DFT results

We ran r²SCAN0 on Bi₂O₉Si₃ (P6₃/m) and found that its magnetic moment is 0.0 μB/atom.
We ran r²SCAN+rVV10 on the (201) surface of C2ONSF (Pca21) and found that its surface energy is 0.1 J/m2.
When the orthorhombic perovskite CaMnO₃ (100) surface is calculated with r²SCAN+U+rVV10, the surface energy is 1.6 J/m2.
We ran r²SCAN on the (312) surface of Fe5Ni7 (C2/m) and found that its surface energy is 2.2 J/m2.
We ran r²SCAN+rVV10 on β-Li2TiO3 (C2/c) and found that its volume is 9 Å³/atom. Experimentally, it has a volume of 8.86 Å³/atom (diffraction).
We ran r²SCAN on germanium dissolved at low concentration in ζ-Mn₂N and found that its heat of solution of Ge on N's site is 1.99 eV, its heat of solution of Ge on N's site at saturation is 2.51 eV and its change of volume by one atom of Ge on N's site is 18.3 Å³.
We ran r²SCAN on anti-post-perovskite NPV₃ and found that its magnetic moment is 0.0 μB/atom.
We ran r²SCAN on KSi2P3 (C2/c) and found that its shear modulus is 26 GPa and its Young's modulus is 66 GPa.